Simulation summary

formula, space group, system, functional, theoretical electronic band gap [eV], experiment
BaIr2B2(101), I4/mmm, t_film = 11.1 Å, HSE06, 0.0, -
MgLa3Al2(110), P4/mmm, t_film = 5.3 Å, HSE06, 0.0, -
V3Ru, Fm-3m, -, HSE06, 0.0, -
ordered Hf0.5Ti0.5In0.5Al0.5, I4/mmm, -, HISS, 0.0, -
CsAlCl4(100), Pnma, t_film = 5.8 Å, r²SCAN, 6.4, -
LaAuGe, P63/mmc, -, HSE12s, 0.0, -
Ti2FeIn(110), P4/mmm, t_film = 8.2 Å, GGA-PBEsol, 0.0, -
VMo4, C2/m, "(001) surface, 10.7 Å film", HSE03, 0.0, -
HgPH3, P21/m, "two-dimensional structure, 3-layer", HISS+SOC, 2.2, -
spinel ZnAl2Se4, -, -, GAM, 1.2, "ZnAl2Se4 (I-4): band gap = 3.52 eV (13 K, optical energy gap)"
SrCu2As2(100), P4/nmm, t_film = 6.4 Å, HSE06, 0.0, "bulk SrCu2As2 (I4/mmm): band gap = 0 eV (a metal, no gap)"
Ni7In3, C2/m, -, GGA-PBEsol, 0.0, -
RbCrVCl6, -, "(11-20) slab, thickness t ≈ 9 Å", r²SCAN, 0.2, -
YAlCO, R-3m, -, HSE06, 1.3, -
ordered InP0.5As0.5(010), Cm, t_film = 8.5 Å, r2SCAN+D3(BJ)-ATM, 1.4, -
Zr3TiRh4, P4/mmm, "(110) surface, 11.0 Å film", HSE06, 0.0, -